DFT results

PET-OMat-S (machine-learned potential) gives PbSnSeTe (R3m) (-3.6% biaxial strain in the (0001) plane, other dimensions held) (remark: without LO-TO splitting) a highest-frequency Γ mode without LO–TO splitting of 133 cm⁻¹. PET-OMat-S (machine-learned potential) predicts that CuAu-I-type GaSb0.5As0.5 (+0.5% biaxial strain in the (001) plane) (remark: without LO-TO splitting) has a highest-frequency Γ mode without LO–TO splitting of 229 cm⁻¹. PET-OMat-S (machine-learned potential) predicts that monoclinic ordered Co2Ti0.5Zr0.5Si2 (C2/m) (remark: without LO-TO splitting) has a highest-frequency Γ mode without LO–TO splitting of 504 cm⁻¹. PET-OMat-S (machine-learned potential) predicts that tetragonal YSc2N3 (I4/mmm) (+0.8% biaxial strain in the (001) plane) (remark: without LO-TO splitting) has a highest-frequency Γ mode without LO–TO splitting of 575 cm⁻¹. PET-MAD-S 1.6+D3(BJ) (machine-learned potential) gives AlSb (-2.4% biaxial strain in the (001) plane) (remark: without LO-TO splitting) a highest-frequency Γ mode without LO–TO splitting of 321 cm⁻¹. As measured, unstrained AlSb (F-43m) has a highest zone-centre phonon of 319 cm⁻¹ (infrared reststrahlen reflectivity). PET-OMat-S (machine-learned potential) predicts that orthorhombic Ag3Cu3Sn2 (Amm2) (remark: without LO-TO splitting) has a highest-frequency Γ mode without LO–TO splitting of 178 cm⁻¹. DFT-LDA gives TiN (on the lattice of ZrN) (remark: without LO-TO splitting) a highest-frequency Γ mode without LO–TO splitting of 272 cm⁻¹. PET-MAD-S 1.6 (machine-learned potential) gives rhombohedral RhPt (R-3m) (+1.6% biaxial strain in the (0001) plane, other dimensions held) (remark: without LO-TO splitting) a highest-frequency Γ mode without LO–TO splitting of 214 cm⁻¹. DFT (PBE) gives hexagonal ZrSiC2 (P6_3mc) (remark: without LO-TO splitting) a highest-frequency Γ mode without LO–TO splitting of 784 cm⁻¹. DFT (r2SCAN) predicts that tetragonal K2PtBr4 (P4/mmm) (+2.4% biaxial strain in the (001) plane) (remark: without LO-TO splitting) has a highest-frequency Γ mode without LO–TO splitting of 223 cm⁻¹. Experiment gives unstrained K2PtBr4 (P4/mmm) a highest zone-centre phonon of 232 cm⁻¹ (powder, far-infrared transmission). PBE+D3(BJ) gives trigonal ordered MoSe0.5Te1.5 (P3m1) (-1% uniaxial strain along [11-20]) (remark: without LO-TO splitting) a highest-frequency Γ mode without LO–TO splitting of 316 cm⁻¹. PET-OMat-S (machine-learned potential) gives Hf2VNiSi4 (Pm) (remark: without LO-TO splitting) a highest-frequency Γ mode without LO–TO splitting of 459 cm⁻¹. PET-MAD-S 1.6 (machine-learned potential) predicts that monoclinic In4AlGa3N7Sb (Pm) (remark: without LO-TO splitting) has a highest-frequency Γ mode without LO–TO splitting of 705 cm⁻¹. vdW-DF gives cubic SrTiO3 (Pm-3m) (+1% uniaxial strain along [001]) (remark: without LO-TO splitting) a highest-frequency Γ mode without LO–TO splitting of 495 cm⁻¹. As measured, unstrained SrTiO3 (cubic perovskite, Pm-3m) has a highest zone-centre phonon of 544 cm⁻¹ (single crystal, 300 K, infrared ellipsometry). MACE-MPA-0+D3(BJ) (machine-learned potential) predicts that trigonal ordered ScIn0.5Ga0.5O3 (P-3m1) (remark: without LO-TO splitting) has a highest-frequency Γ mode without LO–TO splitting of 610 cm⁻¹. DFT (PBEsol) gives trigonal ordered Mg0.5Zn0.5S0.75Se0.25 (P3m1) (remark: without LO-TO splitting) a highest-frequency Γ mode without LO–TO splitting of 376 cm⁻¹. MACE-MPA-0 (machine-learned potential) gives tetragonal Ba4PbSn5O15 (P4/mmm) (remark: without LO-TO splitting) a highest-frequency Γ mode without LO–TO splitting of 668 cm⁻¹. r²SCAN+D3(BJ)-ATM gives tetragonal ordered In0.25Ga0.25Al0.5N (I-4) (+2.4% uniaxial strain along [100]) (remark: without LO-TO splitting) a highest-frequency Γ mode without LO–TO splitting of 719 cm⁻¹. PET-OMAD-S (machine-learned potential) predicts that SrAg2Zn2 (I4/mmm) (remark: without LO-TO splitting) has a highest-frequency Γ mode without LO–TO splitting of 193 cm⁻¹. DFT (PBEsol) gives tetragonal ordered AlP0.5Sb0.5 (P-4m2) (+1.2% shear strain between [110] and [001]) (remark: without LO-TO splitting) a highest-frequency Γ mode without LO–TO splitting of 383 cm⁻¹. DFT (PBE) predicts that Ru3Ni (P-6m2) (+3% biaxial strain in the (0001) plane) (remark: without LO-TO splitting) has a highest-frequency Γ mode without LO–TO splitting of 270 cm⁻¹. PET-MAD-S 1.6 (machine-learned potential) predicts that Ge5Si3 (P3m1) (+1.2% uniaxial strain along [1-100]) (remark: without LO-TO splitting) has a highest-frequency Γ mode without LO–TO splitting of 477 cm⁻¹. r²SCAN+rVV10 predicts that 3R-MoTe2 (R3m) (remark: without LO-TO splitting) has a highest-frequency Γ mode without LO–TO splitting of 289 cm⁻¹. Measurements on MoTe2 (P63/mmc) find a highest zone-centre phonon of 290 cm⁻¹ (micro-Raman). DFT (r2SCAN) gives marcasite FeS2 (Pnnm) (-2% biaxial strain in the (001) plane) (remark: without LO-TO splitting) a highest-frequency Γ mode without LO–TO splitting of 485 cm⁻¹. When unstrained FeS2 (Pnnm) is measured, the highest zone-centre phonon is 455 cm⁻¹ (Raman scattering). PET-OMat-S (machine-learned potential) predicts that MoNiGeSi (P21/m) (remark: without LO-TO splitting) has a highest-frequency Γ mode without LO–TO splitting of 408 cm⁻¹. DFT-LDA gives rhombohedral NiAl (R-3m) (+1.6% biaxial strain in the (0001) plane) (remark: without LO-TO splitting) a highest-frequency Γ mode without LO–TO splitting of 360 cm⁻¹. r²SCAN+rVV10 gives ZrMoS4 (P-6m2) (remark: without LO-TO splitting) a highest-frequency Γ mode without LO–TO splitting of 431 cm⁻¹. PET-OMat-S (machine-learned potential) gives WNbMo2 (Imm2) (remark: without LO-TO splitting) a highest-frequency Γ mode without LO–TO splitting of 268 cm⁻¹. GFN1-xTB (tight binding) predicts that Si-II (-1.2% uniaxial strain along [110]) (remark: without LO-TO splitting) has a highest-frequency Γ mode without LO–TO splitting of 305 cm⁻¹. In experiments on unstrained Si (diamond cubic, Fd-3m), the highest zone-centre phonon is 520 cm⁻¹ (single crystal, micro-Raman). DFT (PBEsol) gives Mg2AsCl (P3m1) (remark: without LO-TO splitting) a highest-frequency Γ mode without LO–TO splitting of 332 cm⁻¹. PET-MAD-S 1.6 (machine-learned potential) predicts that W2IrPt (Pmm2) (remark: without LO-TO splitting) has a highest-frequency Γ mode without LO–TO splitting of 178 cm⁻¹. PBE+D3(BJ) gives 3R-WS2 (R3m) (remark: without LO-TO splitting) a highest-frequency Γ mode without LO–TO splitting of 431 cm⁻¹. Measurements on WS2 (P63/mmc) find a highest zone-centre phonon of 438 cm⁻¹ (at 300 K, by infrared reflectance, on a pressed pellet).